First-principles data

As measured, Pt3Te4 (R-3m) has a = 3.988, c = 35.39 Å (diffraction). With rVV10, we obtain for mitrofanovite Pt<sub>3</sub>Te<sub>4</sub> a density of 10.44 g/cm³, a mean distance to the nearest neighbour of 2.773 Å, a lattice constant a of 4.016 Å, a lattice constant c of 37.42 Å and a mean distance from the Pt site to its 6 nearest neighbours of 2.805 Å. Calculations on Mg<sub>2</sub>CdZnS<sub>4</sub> (space group P-4m2, tetragonal) with r2SCAN meta-GGA yield a density of 3.270 g/cm³, a mean distance to the nearest neighbour of 2.425 Å, a lattice constant a of 3.987 Å, a lattice constant c of 11.33 Å and a mean distance from the S site to its 4 nearest neighbours of 2.447 Å. Calculations on LaAuAlSi₂ (space group I4mm, No. 107) with r2SCAN meta-GGA yield a density of 7.003 g/cm³, a mean distance to the nearest neighbour of 2.681 Å, a lattice constant a of 4.482 Å, a lattice constant c of 9.893 Å and a mean distance from the Au site to its 5 nearest neighbours of 2.534 Å. With HSE06 hybrid DFT, we obtain for SrCaO2 (space group P4/mmm) a density of 4.260 g/cm³, a mean distance to the nearest neighbour of 2.495 Å, a lattice constant a of 3.532 Å, a lattice constant c of 4.990 Å and a mean distance from the Sr site to its 6 nearest neighbours of 2.497 Å. Calculations on Mg<sub>7</sub>S<sub>3</sub>Te<sub>4</sub> (space group Imm2, orthorhombic) with r2SCAN meta-GGA yield a density of 3.236 g/cm³, a mean distance to the nearest neighbour of 2.590 Å, a lattice constant a of 4.321 Å, a lattice constant b of 30.96 Å, a lattice constant c of 5.957 Å and a mean distance from the Mg site to its 4 nearest neighbours of 2.655 Å. Calculations on SrAg<sub>2</sub>P (space group I-4m2, tetragonal) with r2SCAN meta-GGA yield a density of 5.797 g/cm³, a mean distance to the nearest neighbour of 2.659 Å, a lattice constant a of 4.467 Å, a lattice constant c of 9.597 Å and a mean distance from the Ag site to its 2 nearest neighbours of 2.453 Å. With DFT (PBEsol), we obtain for CaAu3SnGe (space group P-6m2) a density of 10.60 g/cm³, a mean distance to the nearest neighbour of 2.831 Å, a lattice constant a of 5.900 Å, a lattice constant c of 4.272 Å and a mean distance from the Au site to its 8 nearest neighbours of 2.841 Å. With r2SCAN meta-GGA, we obtain for Cd<sub>2</sub>OTe (space group Pnma, orthorhombic) a density of 6.747 g/cm³, a mean distance to the nearest neighbour of 2.363 Å, a lattice constant a of 6.396 Å, a lattice constant b of 3.998 Å and a mean distance from the Te site to its 5 nearest neighbours of 2.976 Å. In experiments on Bi2Te3 (hexagonal, R-3m), the density is 7.74 g/cm³ (298 K). Calculations on bismuth telluride (space group I4<sub>1</sub>md, tetragonal) with DFT (PBEsol) yield a density of 7.378 g/cm³, a mean distance to the nearest neighbour of 2.981 Å, a lattice constant a of 7.420 Å, a lattice constant c of 13.09 Å and a mean distance from the Bi site to its 4 nearest neighbours of 3.054 Å. Calculations on Ta2GeC (space group P63/mmc) with r2SCAN meta-GGA yield a density of 13.10 g/cm³, a mean distance to the nearest neighbour of 2.327 Å, a lattice constant a of 3.253 Å, a lattice constant c of 12.35 Å and a mean distance from the Ge site to its 12 nearest neighbours of 2.975 Å. Calculations on RbCs<sub>4</sub>AuP<sub>2</sub> (space group R-3m, rhombohedral) with HSE06 hybrid DFT yield a density of 4.787 g/cm³, a mean distance to the nearest neighbour of 3.181 Å, a lattice constant a of 6.157 Å, a lattice constant c of 27.76 Å and a mean distance from the Cs site to its first shell of neighbours of 3.867 Å. Calculations on BVO<sub>4</sub> (space group I4<sub>1</sub>/amd, tetragonal) with r2SCAN meta-GGA yield a density of 4.395 g/cm³, a mean distance to the nearest neighbour of 1.534 Å, a lattice constant a of 5.968 Å, a lattice constant c of 5.335 Å and a mean distance from the V site to its 8 nearest neighbours of 1.973 Å.